When antifluorite Mg2Pb (lattice fixed to that of Mg2Sn) is calculated with CHGNet 0.3.0 (machine-learned potential), the bulk modulus is 35 GPa. Measurements on unstrained Mg2Pb (Fm-3m) find a bulk modulus of 38.6 GPa.

We ran GGA-PBE on ScCuCr2S4 (space group P4/mmm) (at 5 GPa) and found that its net moment is 0.00 μB per atom.

We ran PET-OMAD-S (machine-learned potential) on skutterudite LaRu4As12 and found that its bulk modulus is 123 GPa.

When Ta2MoC3 (space group C2/m) (-1.5% uniaxial strain along [001]) is calculated with r²SCAN, the density of states within about 0.4 eV of the Fermi level is 0.382 states/eV per atom, the energy relative to the unstrained cell is 3.679 meV/atom and the uniaxial stress, positive in tension is -7.386 GPa.

When ZrSnTe4 (space group P-3m1) ((0001) biaxial strain, ε = +0.5%) is calculated with vdW-DF-cx, the density of states within about 0.2 eV of the Fermi level is 0.326 states/eV per atom.

We ran PET-OMat-S (machine-learned potential) on Cd4SnSe4Te (space group R3m) (remark: without LO-TO splitting) and found that its top optical phonon is 152 cm⁻¹.

We ran MACE-MPA-0 (machine-learned potential) on SiGe (space group P-6m2) (-0.5% biaxial strain in the (10-10) plane) and found that its volume is 21.7 Å³ per atom.

We ran LAK on PtNiCu2 (space group R3m) and found that its net moment is 0.24 μB per atom.

We ran r²SCAN on HfGe2Si3N8 (space group C2) (-3% biaxial strain in the (001) plane) and found that its lattice constant a is 9.264 Å, its lattice constant b is 6.438 Å, its lattice constant c is 6.467 Å, its density is 5.928 g/cm³, its mean distance to the nearest neighbour is 1.747 Å and its shortest distance from Si to its first shell of neighbours is 1.685 Å.

When MgPdTe4 (space group P21/c) (+1% biaxial strain in the (010) plane) is calculated with GGA-PBEsol, the lattice constant a is 6.785 Å, the lattice constant b is 6.758 Å, the lattice constant c is 6.969 Å, the density is 6.664 g/cm³, the mean distance to the nearest neighbour is 2.736 Å and the shortest distance from Te to its first shell of neighbours is 2.680 Å.

We ran GFN1-xTB (tight binding) on Pb7SSe3Te3 (space group Cm) and found that its volume is 27.3 Å³ per atom.

We ran GGA-PBE on ordered In0.5Al0.5P (space group P-4m2) ((001) biaxial strain, ε = +1.6%) and found that its theoretical band gap is 1.53 eV. When In0.5Al0.5P (alloy, F-43m) is measured, the smallest direct gap is 2.61 eV (film, 6e+17 carriers per cm³, p-type cladding layer in laser structure, photoreflectance).

When Co4SnP (space group P-6m2) (at 8 GPa) is calculated with GGA-PBE (remark: doubtful), the net moment is 0.06 μB per atom.

When Rb2Pd3Te4 (space group Fddd) is calculated with LAK, the mean electron mass is 0.57 electron masses.

We ran GGA-PBEsol on NbVO5 (space group Pnma) ((001) biaxial strain, ε = +2.4%) and found that its longest distance from V to its first shell of neighbours is 1.761 Å and its strain normal to the (001) plane is -2.904 %.

When Fe2Ni2N (space group Cmmm) is calculated with GGA-PBE (remark: doubtful: it includes the strain energy of another functional's geometry), the energy of formation is 0.03 eV per atom.

We ran PBE+D3 on fcc Ca (space group Fm-3m) (remark: doubtful: the average over energy may be far from the value at the Fermi level itself, and can even change the other way) and found that its density of states within about 0.2 eV of the Fermi level is 1.286 states/eV per atom.

We ran LDA on Pt3Ni3Al2 (space group Pmmm) (remark: doubtful: it includes the strain energy of another functional's geometry) and found that its energy of formation is -0.59 eV per atom.

We ran PET-OMat-S (machine-learned potential) on orthorhombic Ca3NAs and found that its volume is 21.7 Å³ per atom. Experiment gives it a volume of 21.45 Å³/atom (diffraction).

We ran PET-MAD-S 1.6 (machine-learned potential) on TiSiC2 (space group P3m1) and found that its volume is 11.7 Å³ per atom.

When CuPt-ordered Ga0.5Al0.5As is calculated with GLLB-SC, the mean electron mass is 0.07 electron masses.

We ran GGA-PBEsol on BiAlPAs (space group Pmm2) and found that its density is 5.235 g/cm³, its mean distance to the nearest neighbour is 2.499 Å, its lattice constant a is 4.044 Å, its lattice constant b is 4.269 Å, its lattice constant c is 6.280 Å and its mean distance from the Bi site to its 4 nearest neighbours is 2.803 Å.

We ran GGA-PBE on zinc-blende SnC (space group F-43m) and found that its volume is 16.4 Å³ per atom.

When CuSe2O5 (space group C2/c) ((010) in-plane biaxial strain of +1.5%, no out-of-plane cell relaxation) is calculated with LDA+U (remark: not the ground state), the net moment is 0.00 μB per atom.